DFT results

Within GGA-PBEsol, MgPd (space group Pm-3m) (constrained to the MgAu lattice) (remark: without LO-TO splitting) is found to have a highest phonon wavenumber at q = 0 (without LO–TO splitting) of 201 1/cm. AsBr6Cs2Li (space group P4/mmm) was studied in PET-MAD-S 1.6 (machine-learned potential) (remark: without LO-TO splitting), where its highest phonon wavenumber at q = 0 (without LO–TO splitting) equals 203 1/cm. Within PET-MAD-S 1.6 (machine-learned potential), HHg2P (space group R3m) (remark: without LO-TO splitting) is found to have a highest phonon wavenumber at q = 0 (without LO–TO splitting) of 1183 1/cm. In experiments on InN (F-43m), the highest zone-centre phonon is 457 cm⁻¹ (film, Raman scattering). wurtzite InN (under biaxial strain of +3% in the (0001) plane, other dimensions fixed) was studied in GFN1-xTB (tight binding) (remark: without LO-TO splitting), where its highest phonon wavenumber at q = 0 (without LO–TO splitting) equals 404 1/cm. A 2D form of I2Ni was studied in PW91+U (remark: without LO-TO splitting), where its highest phonon wavenumber at q = 0 (without LO–TO splitting) equals 180 1/cm. Within PET-OMAD-S (machine-learned potential), Mg7SeTe6 (space group R-3m) (remark: without LO-TO splitting) is found to have a highest phonon wavenumber at q = 0 (without LO–TO splitting) of 274 1/cm. Within MACE-MPA-0+D3(BJ) (machine-learned potential), Ga5N6Sc (space group R3) (remark: without LO-TO splitting) is found to have a highest phonon wavenumber at q = 0 (without LO–TO splitting) of 659 1/cm. Within GGA-PBEsol, Au2NaRb (space group Fm-3m) (remark: without LO-TO splitting) is found to have a highest phonon wavenumber at q = 0 (without LO–TO splitting) of 148 1/cm. Cl2H2K2Sr (space group P4/mmm) (at 4 GPa) was studied in PBE+D3(BJ) (remark: without LO-TO splitting), where its highest phonon wavenumber at q = 0 (without LO–TO splitting) equals 1560 1/cm. Within GGA-PBE, NTi (space group Fm-3m) (constrained to the ZrN lattice) (remark: without LO-TO splitting) is found to have a highest phonon wavenumber at q = 0 (without LO–TO splitting) of 250 1/cm. AsCd2Cl (space group R3m) (+2.4% equibiaxial strain in (0001)) was studied in GGA-PBEsol (remark: without LO-TO splitting), where its highest phonon wavenumber at q = 0 (without LO–TO splitting) equals 201 1/cm. Measurements on unstrained Al2CoO4 (Fd-3m) find a highest zone-centre phonon of 751 cm⁻¹ (powder, Raman). Al2CoO4 (space group Fd-3m) (+3.6% equibiaxial strain in (001)) was studied in rigid-ion Morse (force field) (remark: without LO-TO splitting), where its highest phonon wavenumber at q = 0 (without LO–TO splitting) equals 909 1/cm. Al7Pd3 (space group Im-3m) was studied in PET-OMat-S (machine-learned potential) (remark: without LO-TO splitting), where its highest phonon wavenumber at q = 0 (without LO–TO splitting) equals 352 1/cm. As measured, unstrained C (graphite, P63/mmc) has a highest zone-centre phonon of 1587 cm⁻¹ (single crystal, E1u mode, infrared-active). Within LDA, graphite (C) (space group P63/mmc) (under biaxial strain of -2.4% in the (0001) plane, other dimensions fixed) (remark: without LO-TO splitting) is found to have a highest phonon wavenumber at q = 0 (without LO–TO splitting) of 1759 1/cm. As2BIn4P3 (space group R3m) was studied in PET-OMat-S (machine-learned potential) (remark: without LO-TO splitting), where its highest phonon wavenumber at q = 0 (without LO–TO splitting) equals 597 1/cm. In the lab, unstrained I3Sb (R-3) shows a highest zone-centre phonon of 177 cm⁻¹ (powder, Au mode, dispersed in Nujol, infrared absorption). rhombohedral I3Sb (space group R-3) (+1% equibiaxial strain in (0001)) was studied in PBE+D3(BJ) (remark: without LO-TO splitting), where its highest phonon wavenumber at q = 0 (without LO–TO splitting) equals 162 1/cm. BaMnPSb (space group I4/mmm) was studied in SevenNet-0 (machine-learned potential) (remark: without LO-TO splitting), where its highest phonon wavenumber at q = 0 (without LO–TO splitting) equals 258 1/cm. Cd2SeTe (space group P-4m2) was studied in bond-order (force field) (remark: without LO-TO splitting), where its highest phonon wavenumber at q = 0 (without LO–TO splitting) equals 218 1/cm. Within GGA-PBEsol, In4P2AsSb (space group P-4m2) (at 2 GPa) (remark: without LO-TO splitting) is found to have a highest phonon wavenumber at q = 0 (without LO–TO splitting) of 313 1/cm. In experiments on unstrained Ag2O (Pn-3m), the highest zone-centre phonon is 540 cm⁻¹ (powder, 300 K, far-infrared absorption). Within GGA-PBEsol, cubic Ag2O (space group Pn-3m) (+1.6% biaxial strain in the (001) plane) (remark: without LO-TO splitting) is found to have a highest phonon wavenumber at q = 0 (without LO–TO splitting) of 571 1/cm. Fe2Ni3Pt3 (space group P-4m2) was studied in PET-OMat-S (machine-learned potential) (remark: without LO-TO splitting), where its highest phonon wavenumber at q = 0 (without LO–TO splitting) equals 243 1/cm. Al4PAsSb2 (space group Cm) (-1% biaxial strain in the (100) plane) was studied in GGA-PBEsol (remark: without LO-TO splitting), where its highest phonon wavenumber at q = 0 (without LO–TO splitting) equals 411 1/cm. YGaAl2N4 (space group Pmm2) was studied in PET-MAD-S 1.6+D3(BJ) (machine-learned potential) (remark: without LO-TO splitting), where its highest phonon wavenumber at q = 0 (without LO–TO splitting) equals 736 1/cm. HgS6Zn5 (space group Pm) was studied in PET-OMat-S (machine-learned potential) (remark: without LO-TO splitting), where its highest phonon wavenumber at q = 0 (without LO–TO splitting) equals 326 1/cm.